Simulation summary

We ran DFT (r2SCAN) on MgZn4Se2STe2 (Cm) and found that its ΔEf is -0.85 eV per atom. When CrB-type tantalum monoboride (+1.5% uniaxial strain along [001]) is calculated with DFT (r2SCAN), the V/N is 11.3 A^3/atom. In experiments on unstrained TaB (Cmcm), the volume is 11.21 Å³/atom (diffraction). We ran DFT-PBEsol on KAlSi (P-6m2) and found that its minimum optical phonon frequency ω_min at the Γ point (imaginary modes negative) is 101.2 cm⁻¹. We ran DFT (LDA) on Pt3Rh (Pm-3m) and found that its V/N is 14.3 A^3/atom. We ran hybrid DFT (HSE06) on Mg2STe (P3m1) (at 2 GPa) and found that its calculated minimum vertical band gap is 2.449 eV. When Ba2AlTaO6 (Fm-3m) is calculated with DFT (r2SCAN), the V/N is 12.7 A^3/atom. When rhombohedral In4Al3PAs6 (No. 160) is calculated with r2SCAN+D3(BJ), the ΔEf is -0.44 eV per atom. We ran hybrid DFT (HSE06) on orthorhombic scandium niobate (No. 36) (+2.4% biaxial strain in the (001) plane, other dimensions held) and found that its mean nearest-neighbour (NN) spacing is 1.935 Å and its maximum first-shell bond length around oxygen is 2.307 Å. When orthorhombic nitrogen (No. 20) is calculated with vdW-DF3-opt1, the minimum optical phonon frequency ω_min at the Γ point (imaginary modes negative) is 44.81 cm⁻¹. We ran DFT (r2SCAN) on tetragonal Pt5Cd (No. 123) and found that its density of states N(E) averaged over approximately EF ± 0.2 eV is 1.199 states/eV per atom. We ran DFT-PBEsol on tetragonal ordered Sr0.5Ca2.5GeO (No. 139) and found that its elastic Debye temperature θD is 441.8 K. We ran DFT-PBEsol on triclinic ordered LiIn0.5Ga0.5S1.5Se0.5 (No. 1) and found that its aggregate compressional wave velocity VP is 4.266 km s⁻¹, its transverse elastic wave velocity in the polycrystal is 2.237 km s⁻¹ and its elastic Debye temperature θD is 266.6 K. We ran mTASK on BaGaAs (P3m1) and found that its orientationally averaged effective hole mass (harmonic average) is 0.335 m₀. We ran PBEsol+DMFT on monoclinic Hf2Mo (No. 12) and found that its largest screened d-shell local moment in the paramagnetic phase is 0.149 μ_B, its maximum short-time (τ = 0) d-shell moment is 1.722 μ_B and its quasiparticle mass enhancement factor m*/mb is 1.047. We ran PET-OMat-S (machine-learned potential) on Nb4CN (C2/m) and found that its bulk modulus B0 is 211 GPa. When tetragonal TiCu2Ag (No. 99) is calculated with DFT (r2SCAN), the ρ0λ within the basal plane is 7.418 10⁻¹⁶ Ω m² and the ρ × λ parallel to the c axis is 14.27 10⁻¹⁶ Ω m². When rhombohedral RhCo4 (No. 166) is calculated with PET-OMat-S (machine-learned potential) (remark: without LO-TO splitting), the maximum zone-center phonon frequency (no LO-TO splitting) is 260 cm⁻¹. When rhombohedral CaVSb2 (No. 160) is calculated with MACE-MPA-0 (machine-learned potential) (remark: doubtful: it relaxed to a cell whose proportions differ from the given one's by over 8%), the ΔEf is -0.34 eV per atom. We ran DFT (r2SCAN) on monoclinic Cs4H4TeS3 (No. 8) and found that its V/N is 29.9 A^3/atom. When rhombohedral K2RbBiF6 (No. 146) (+3% biaxial strain in the (11-20) plane, other dimensions held) is calculated with r2SCAN+D3(BJ)-ATM, the one-third of the trace of the high-frequency dielectric tensor is 2.055 and the n∞ (orientational average) is 1.434. We ran r2SCAN+D3(BJ) on rhombohedral Sr2AuO2Br (No. 166) and found that its calculated minimum vertical band gap is 2.914 eV. We ran MACE-MPA-0 (machine-learned potential) on orthorhombic Sc2FeRuIn2 (No. 38) (+2.4% uniaxial strain along [100]) and found that its V/N is 18.4 A^3/atom. When cubic ordered Na0.75Li0.25H (No. 221) is calculated with WC, the orientationally averaged effective hole mass (harmonic average) is 0.978 m₀. When cristobalite-type aluminium phosphate (No. 82) (+0.75% uniaxial strain along [100]) is calculated with GAM, the ΔE vs. the undeformed cell is -0.097 meV atom⁻¹ and the σ (uniaxial, tension positive) is 0.404 GPa.